Simulation summary

PET-OMat-S (machine-learned potential) predicts that B3AlAs4 (Amm2) (remark: without LO-TO splitting) has a maximum zone-center phonon frequency (no LO-TO splitting) of 658 cm⁻¹.

PET-MAD-S 1.6+D3(BJ) (machine-learned potential) gives Sb2Si3S9 (P63/m) (+1% biaxial strain in the (0001) plane) a cell volume per atom of 26.0 Å³/atom.

r2SCAN+rVV10 predicts that SrAlB₂O₆ (R3̄, No. 148) (at 2 GPa) has an average DOS within approximately ±0.2 eV of the Fermi level of 0.769 states/eV per atom.

r2SCAN gives Sr₂Pd₃ZnGa₄ (P4̄m2, No. 115) a theoretical band-gap energy of 0.00 eV.

PBEsol predicts that SbNiF₆ (R3̄, No. 148) (at 3 GPa) has a cell volume per atom of 12.6 Å³/atom.

LDA predicts that HfVSe3Te (Pm) (spins ferromagnetic) has a net magnetization of 0.19 μB per atom.

r2SCAN predicts that K2SI3Br3 (Fmm2) (remark: doubtful) has a m_h* (harmonic average over directions) of 0.805 mₑ.

r2SCAN gives Cs₃RbOI₂ (Immm, No. 71) (+2% biaxial strain in the (001) plane, other dimensions held) a strain-induced change in total energy of 2.834 meV/atom and a direction-averaged in-plane stress σ_ip (positive for tension) of 0.514 GPa.

PBEsol+SOC gives Ni3AgCu2 (P3m1) a net magnetization of 0.20 μB per atom.

MS-PBEl gives BeAg2GeSe4 (Aem2) (remark: doubtful: it includes the strain energy of another functional's geometry) an E − E(I4̄ ordering) of 74.96 meV/atom.

rMGGAC predicts that WSi (P213) (+4.5% uniaxial strain along [111], other dimensions held) has an average DOS within approximately ±0.2 eV of the Fermi level of 0.562 states/eV per atom.

r2SCAN predicts that ordered SrIn₀.₇₅Al₀.₂₅ (Pmm2, No. 25) (+1.2% shear strain between [100] and [001]) has a mean distance to the closest neighbouring atom of 3.228 Å, a minimum first-shell coordination distance d_min of Al of 2.965 Å and a largest Al–ligand distance in the first coordination shell of 2.965 Å.

PBEsol gives ordered Mg₀.₂₅Cd₀.₇₅S₀.₇₅Se₀.₂₅ (Pmmm, No. 47) (-0.75% biaxial strain in the (100) plane) a cell volume per atom of 19.7 Å³/atom.

SOGGA gives InB₃NP₃ (Pm, No. 6) (at 6 GPa) an average DOS within approximately ±0.2 eV of the Fermi level of 0.201 states/eV per atom.

HSE06 predicts that ZrTiWTe₆ (P3̄1c, No. 163) has a theoretical band-gap energy of 0.00 eV.

PET-OMat-S (machine-learned potential) predicts that VPdPt (Fddd, No. 70) has a cell volume per atom of 14.6 Å³/atom.

r2SCAN gives ordered AgTaSe₂.₅S₀.₅ (Cm, No. 8) (+1% uniaxial strain along [010]) an average DOS within approximately ±0.2 eV of the Fermi level of 0.023 states/eV per atom, a strain-induced change in total energy of 0.847 meV/atom and a uniaxial stress (tension positive) of 1.347 GPa.

r2SCAN+SOC gives Pd2AgAuZn (Cmcm) a cell volume per atom of 15.4 Å³/atom.

OFR2 predicts that Mo₂TiSiC₄ (P3m1, No. 156) has a heat of formation of 0.09 eV per atom.

r2SCAN predicts that FePt5 (Cmmm) (spins alternating (110) planes) (remark: doubtful: it includes the strain energy of another functional's geometry) has a total energy with respect to the ferromagnetically initialised solution of 49.36 meV per Fe atom.

HISS+SOC predicts that C₆H₅BrN₂ (P1̄, No. 2) (at 4 GPa) (remark: doubtful) has a m_h* (harmonic average over directions) of 4.936 mₑ.

PET-OMat-S (machine-learned potential) predicts that Ba₂Nb₅O₉ (P4/mmm, No. 123) (+3% biaxial strain in the (001) plane) has a strain-induced change in total energy of 25.82 meV/atom and a direction-averaged in-plane stress σ_ip (positive for tension) of 9.278 GPa.

MACE-MPA-0 (machine-learned potential) gives Ir4CuNi3 (Fmm2) a cell volume per atom of 13.0 Å³/atom.

PBEsol gives Ti₃PtAu₂ (P4/mmm, No. 123) a cell volume per atom of 16.3 Å³/atom.

WC predicts that H8N2ClF (F-43m) has a m_h* (harmonic average over directions) of 1.699 mₑ.

SevenNet-0 (machine-learned potential) gives Sc₅Mn₄Cu (P4/mmm, No. 123) a heat of formation of -0.03 eV per atom.

r2SCAN gives alpha-quartz SiO2 (P3221) (+3% shear strain between [0001] and [11-20]) a strain-induced change in total energy of 2.160 meV/atom and a stress in shear of 1.765 GPa.

As measured, unstrained MnTe (P63/mmc) has a volume of 24.89 Å³/atom (diffraction). PBEsol gives manganese monotelluride (P6₃/mmc, No. 194) (-2% biaxial strain in the (0001) plane) a cell volume per atom of 21.0 Å³/atom.

rSCAN predicts that Co₂GaGe (Fm3̄m, No. 225) has a net magnetization of 0.35 μB per atom.

HSE06 gives Ta₇In (Cmmm, No. 65) (remark: doubtful: it includes the strain energy of another functional's geometry) a heat of formation of -0.03 eV per atom.

PBEsol gives LaPd (Pnma, No. 62) (on the lattice of PuPd) a mean distance to the closest neighbouring atom of 2.863 Å and a mean distance between the lanthanum site and the 7 closest atoms of 2.966 Å.

PBEsol gives Co₃GaC (Pm3̄m, No. 221) a bulk modulus K of 256 GPa.